According to MACE-MPA-0 (machine-learned potential), TaC (space group P-62m) has a mean atomic volume of 12 Å3/atom. When TaC (Fm-3m) is measured, the volume is 11.04 Å³/atom (diffraction).

At the optB88-vdW level, Sr3P2As4Cl4 (space group P3m1) shows a mean atomic volume of 26 Å3/atom.

According to MACE-MPA-0 (machine-learned potential), tetragonal As2 Pt2 Sr1 (space group P4/nmm) (+1.5% biaxial strain in the (001) plane) has a mean atomic volume of 21 Å3/atom.

At the PBEsol level, hexagonal Cu1 Sb1 Ti1 (space group P63/mmc) shows a mean atomic volume of 16 Å3/atom.